Simulation summary

monoclinic MgZnSn2O6 (Cm, monoclinic) was studied in PBE, where its ⟨d⟩ from the Mg site to its 4 NNs equals 2.001 Å.

Within PBEsol, rhombohedral GaAlO3 (R32, rhombohedral) is found to have a computed smallest valence-to-conduction band gap at the same k-point of 4.158 eV. In the lab, GaAlO3 (alloy, R-3c) shows a band gap of 6.45 eV (film, XPS energy-loss onset).

orthorhombic HfZrGe2O8 (Pmm2, orthorhombic) was studied in SevenNet-l3i5 (machine-learned potential) (remark: without LO-TO splitting), where its highest-frequency Γ mode without LO–TO splitting equals 702 cm^-1.

Within PET-OMAD-S (machine-learned potential), In3GaPSb3 (Pmm2) is found to have a frequency of the lowest Γ-point optical mode (negative values denote imaginary frequencies) of 35.98 cm^-1.

tetragonal MnFe2Pd2Ni7 (P4mm, tetragonal) ((001) in-plane biaxial strain of -1%) was studied in PBEsol, where its net spin moment equals 1.2 μB/atom.

Within PBEsol, orthorhombic ordered Ti0.5Hf0.5S2 (Cmmm, orthorhombic) (in the unit cell of SnHfS4) (remark: doubtful: the gap is so narrow that the bands may be crossed or inverted) is found to have a computed smallest valence-to-conduction band gap at the same k-point of 0.039 eV.

orthorhombic Ga2AlAs3 (Imm2, orthorhombic) ((001) in-plane biaxial strain of -1%) was studied in SevenNet-l3i5 (machine-learned potential), where its frequency of the lowest Γ-point optical mode (negative values denote imaginary frequencies) equals 78.16 cm^-1.

In4PAsSb2 (P3m1) was studied in PBEsol (remark: without LO-TO splitting), where its highest-frequency Γ mode without LO–TO splitting equals 297 cm^-1.

Within PBE, Co3Au2Ag3Sn4 (P2/m) is found to have a mean density of states in a window of roughly ±0.4 eV centred on E_F of 0.659 states/eV per atom, a spin polarisation in the vicinity of the Fermi level of -35.18 % and a highest spin magnetic moment among all atomic sites of 0.992 μB.

MgCdW2O8 (P2) (+3.6% uniaxial strain along [001], other dimensions held) was studied in r2SCAN (remark: doubtful), where its electron effective mass m* equals 2.73 m₀.

Within PBEsol, orthorhombic Ag2Au2TeSe (Amm2, orthorhombic) is found to have a computed E_g of 0.0 eV.

Within SevenNet-l3i5 (machine-learned potential), cubic CdCuAl4O8 (F-43m, cubic) is found to have a formation energy from the elements of -2.3 eV/atom.